BaPtSb (P-6m2) was studied in r2SCAN, where its mass density equals 8.42 g/cm^3, its ΔE vs. competing phases equals -66 meV atom⁻¹, its cohesive energy (E_coh) equals 4.51 eV/atom and its Fermi-level density of states equals 0.59 per eV per atom.

Within r2SCAN, molybdenum trifluoride (R3̄c) is found to have a heat of formation of -2.6 eV/atom.

CaHSi (R3̄m) was studied in r2SCAN+rVV10, where its heat of formation equals -0.5 eV/atom.

Within r2SCAN, LiPd2Ga3 (P-3m1) is found to have a mass density of 8.23 g/cm^3, a ΔE vs. competing phases of 40 meV atom⁻¹, a cohesive energy (E_coh) of 3.58 eV/atom and a Fermi-level density of states of 0.22 per eV per atom.

NbGeSb (P4/nmm) was studied in r2SCAN+rVV10, where its mass density equals 8.39 g/cm^3, its ΔE vs. competing phases equals -50 meV atom⁻¹, its cohesive energy (E_coh) equals 4.95 eV/atom and its Fermi-level density of states equals 0.22 per eV per atom.

Within HSE06, SrMn₂P₂ (strontium manganese phosphide) (P3̄m1) is found to have a calculated smallest direct gap of 2.15 eV.

Pt₄SbTe₃ (Pm) was studied in r2SCAN+rVV10, where its heat of formation equals -0.3 eV/atom.

Within r2SCAN, LiSrH2Cl (P4mm) is found to have a net magnetic moment μ of 0.0 μB/atom.

the Hf-Pd-Al compound Hf₄PdAl (I422) was studied in PBEsol, where its logarithmic average phonon frequency ω_log equals 10.1 meV, its London magnetic penetration depth of the defect-free crystal equals 108 nm, its coherence length ξ of the defect-free superconductor equals 25 nm, its relative width of the superconducting gap distribution on the Fermi surface equals 29 % and its electron–phonon coupling constant times mean square phonon energy equals 150 meV².

Mg₂P (magnesium phosphide) (Fm3̄m) (wavelength: 532, thickness: 10) was studied in PBEsol, where its smallest eigenvalue of the plasma frequency tensor equals 6.39 eV, its second-highest principal plasma energy divided by the highest equals 1, its optical transmission window width above the lowest-energy plasmon equals 0.16 eV, its reflectivity R(λ = 532 nm) equals 60 %, its LSPR quality factor −ε′/ε″ (λ = 532 nm) equals 1.05 and its CIE 1976 lightness (L*) equals 80.

Ag₃YCl₆ (silver yttrium chloride) (R3̄) was studied in r2SCAN, where its mass density equals 4.13 g/cm^3, its ΔE vs. competing phases equals 10 meV atom⁻¹ and its cohesive energy (E_coh) equals 3.48 eV/atom.

Sc2Rh2IrZn (P-3m1) was studied in r2SCAN, where its heat of formation equals -0.9 eV/atom.

Within r2SCAN+rVV10, RbN4Br (P4/mmm) is found to have a mass density of 2.39 g/cm^3, a ΔE vs. competing phases of 62 meV atom⁻¹ and a cohesive energy (E_coh) of 4.21 eV/atom.

Within r2SCAN, BaAu₂O₄ (barium gold oxide) (I4₁/a) is found to have an ε_elec from r2SCAN of 5.84.

Within r2SCAN, D022-Ga₃Ti is found to have a mean atomic volume of 16 Å3/atom. Experiment gives it a volume of 15.67 Å³/atom (diffraction).

Within r2SCAN, of the electrons alone, at long wavelengths, YAgS₂ (yttrium silver sulfide) (I4₁md) is found to have an optical refractive index of 2.616 and a birefringence of 0.127.